{"compound": "KY3O4F2", "space_group": "P-3m1", "method": "r2SCAN+rVV10", "net spin moment [μB/atom]": 0.00}
{"compound": "orthorhombic Al2VO5 (aluminum vanadium oxide)", "space_group": "Cmcm, orthorhombic", "method": "HSE06 hybrid DFT", "cell volume per atom [A^3/atom]": 10.0}
{"compound": "orthorhombic YBiSn2O7 (yttrium bismuth tin oxide)", "space_group": "Imma, orthorhombic", "method": "r2SCANh", "net spin moment [μB/atom]": 0.00}
{"compound": "orthorhombic ReNi2 intermetallic", "space_group": "Immm, orthorhombic", "method": "r2SCAN meta-GGA", "formation energy per atom [eV/atom]": 0.01}
{"compound": "triclinic ReMo7Mg23CuN32", "space_group": "P1, triclinic", "method": "an optimally tuned hybrid (PBE-based)", "SR exact-exchange weight from optimal tuning [%]": 21.5, "⟨r²⟩ − ⟨r⟩² of the Wannier function used for tuning [Å²]": 4.91}
{"compound": "orthorhombic Ti3C2N", "space_group": "Immm, orthorhombic", "system": "(010) surface plane", "method": "the study of adsorption in HSE06 (starting from r2SCAN's structures)", "DFT-HSE06 adsorption energy of atomic hydrogen [eV]": -0.30, "DFT-HSE06 adsorption energy of atomic chlorine [eV]": -1.59, "ΔΔE_ads(H − Cl) from HSE06 hybrid DFT [eV]": 1.29}
{"compound": "monoclinic Zr3AsN3", "space_group": "C2/m, monoclinic", "method": "r2SCAN meta-GGA", "bulk elastic modulus [GPa]": 152}
{"compound": "orthorhombic ZrBi2 intermetallic", "space_group": "Pnnm, orthorhombic", "method": "r2SCAN+rVV10", "cell volume per atom [A^3/atom]": 26.9}
{"compound": "K9HC13O(OH)8", "space_group": "P-1", "method": "r2SCAN meta-GGA", "cell volume per atom [A^3/atom]": 13.0}
{"compound": "tetragonal K3WO5 (potassium tungsten oxide)", "space_group": "P4/nmm, tetragonal", "system": "(101) surface plane", "method": "the study of adsorption in HSE06+D4 (starting from r2SCAN's structures)", "E_ads(H) from HSE06+D4 [eV]": -2.72}
{"compound": "trigonal LiTlBaMgP2O12S", "space_group": "P-3, trigonal", "method": "r2SCAN+rVV10", "net spin moment [μB/atom]": 0.00}
{"compound": "monoclinic NiPt4 intermetallic", "space_group": "C2/m, monoclinic", "system": "(001) surface plane, slab: large", "method": "r2SCAN meta-GGA", "r²SCAN ΔE_ads(H) [eV]": -0.33, "r²SCAN ΔE_ads(S) [eV]": -1.26, "r²SCAN adsorption energy difference ΔE_H* − ΔE_S* [eV]": 0.92}
{"compound": "tetragonal Hf3Te (hafnium telluride)", "space_group": "P4/nmm, tetragonal", "method": "r2SCAN+rVV10", "cell volume per atom [A^3/atom]": 23.8}
{"compound": "orthorhombic SrTa2O6 (strontium tantalum oxide)", "space_group": "Aea2, orthorhombic", "method": "HSE06 hybrid DFT", "theoretical Eg [eV]": 6.01, "expt.": "SrTa2O6 (phase not stated): band gap 4.4 eV (powder)"}
{"compound": "tetragonal ordered CsIn0.5Ga0.5O2", "space_group": "I-4, tetragonal", "method": "HSE06 hybrid DFT", "theoretical minimum direct energy gap [eV]": 4.08, "theoretical band gap including spin-orbit coupling [eV]": 4.03, "theoretical density [g/cm3]": 5.47, "energy relative to the most stable decomposition products [meV/atom]": 14}
{"compound": "monoclinic Sr3Y8CrF32 (strontium yttrium chromium fluoride)", "space_group": "Pm, monoclinic", "method": "r2SCAN0", "remark": "the magnetic order is undecided", "largest atomic magnetic moment [Bohr magnetons]": 3.20, "magnetization [T]": 0.08}
{"compound": "BaHfGe2O7", "space_group": "P21/c", "method": "r2SCAN meta-GGA", "net spin moment [μB/atom]": 0.00}
{"compound": "tetragonal V2O5 (vanadium oxide)", "space_group": "P-4m2, tetragonal", "method": "r2SCAN+U", "bulk elastic modulus [GPa]": 71, "expt.": "V2O5 (Pmmn): bulk modulus 50 GPa"}
{"compound": "orthorhombic AgAl(CO3)(OH)2", "space_group": "Imma, orthorhombic", "method": "r2SCAN meta-GGA", "formation energy per atom [eV/atom]": -1.63}
{"compound": "tetragonal Mg2RhCuSb2 (magnesium rhodium copper antimonide)", "space_group": "P-4m2, tetragonal", "method": "r2SCAN+rVV10", "formation energy per atom [eV/atom]": -0.46}
{"compound": "Ba2Zr2Al7", "space_group": "P-3m1", "method": "r2SCAN meta-GGA", "G [GPa]": 17, "elastic modulus (E) [GPa]": 42}
{"compound": "Mg11RuW12O48", "space_group": "C2", "method": "r2SCANh", "formation energy per atom [eV/atom]": -2.56}
{"compound": "tetragonal PbAu2Ca6Cs2Sb3", "space_group": "P4mm, tetragonal", "method": "r2SCAN+rVV10", "remark": "the magnetic order is undecided", "net spin moment [μB/atom]": 0.06}
{"compound": "Co8Ge3As5", "space_group": "Pm", "method": "r2SCAN meta-GGA", "cell volume per atom [A^3/atom]": 13.0}
{"compound": "trigonal Mo4OsHfCa18O36", "space_group": "P-3, trigonal", "system": "(11-21) surface plane", "method": "r2SCAN meta-GGA", "surface energy σ [J/m2]": 1.01}
{"compound": "monoclinic Lu2Sc4WN8 (lutetium scandium tungsten nitride)", "space_group": "C2/m, monoclinic", "system": "(010) surface plane", "method": "DFT-LDA", "surface energy σ [J/m2]": 2.56}
{"compound": "hexagonal ScRu3Be2Al6 intermetallic", "space_group": "P6/mmm, hexagonal", "system": "(10-10) surface plane", "method": "DFT (PBEsol)", "surface energy σ [J/m2]": 2.07}
{"compound": "triclinic Sc3TaMo4O20 (scandium tantalum molybdenum oxide)", "space_group": "P-1, triclinic", "method": "r2SCAN+U", "bulk elastic modulus [GPa]": 33}
{"compound": "monoclinic MnMoO4 (manganese molybdenum oxide)", "space_group": "C2/m, monoclinic", "method": "r2SCAN+U", "cell volume per atom [A^3/atom]": 13.4, "expt.": "volume 14.23 Å³/atom (diffraction)"}
{"compound": "monoclinic Y3C5I", "space_group": "C2/m, monoclinic", "method": "rev-vdW-DF2", "theoretical density [g/cm3]": 4.87, "energy relative to the most stable decomposition products [meV/atom]": 40, "DOS at the Fermi level [per eV per atom]": 0.26}
{"compound": "monoclinic TiSi5O12", "space_group": "C2, monoclinic", "system": "H interstitial (H_i)", "method": "derived from the study of a defect (r2SCAN, against HSE06's band edges), and from the study of self-trapping (r2SCAN, with the carrier's self-interaction removed)", "hole-to-proton replacement energy [eV]": -1.75}
{"compound": "triclinic Rb3Ba5TiNb3O17", "space_group": "P1, triclinic", "method": "r2SCAN meta-GGA", "bulk elastic modulus [GPa]": 51}